compound & symmetry & experiment & theory & volume per atom [A^3/atom] \\
\hline
Y$_{3}$Sc$_{2}$Ge$_{3}$ & P6$_{3}$/mcm, #193 & - & r2SCAN & 23.0 \\
YMgGa$_{3}$ & Cmcm, #63 & - & r2SCAN & 20.6 \\
TiGeSb & P4/nmm & volume = 18.76 Å³/atom (295 K, diffraction) & r2SCAN & 18.8 \\
Pd$_{2}$NbAl & P4/mmm, #123 & - & r2SCAN & 15.1 \\